| compound | symmetry | system | observed | functional | computed band gap [eV] |
|---|---|---|---|---|---|
| orthorhombic MgGeN$_{2}$ | - | - | MgGeN2 (Pna21): band gap 4.28 eV (film, optical transmittance) | PBEsol | 2.76 |
| VS | Pnma | - | - | revPBE | 0.00 |
| hexagonal ErGa$_{2}$ | P6/mmm | - | - | SCAN | 0.00 |
| BiSbO2Te2 | Cmmm | at 1.5 GPa | - | PBE | 0.00 |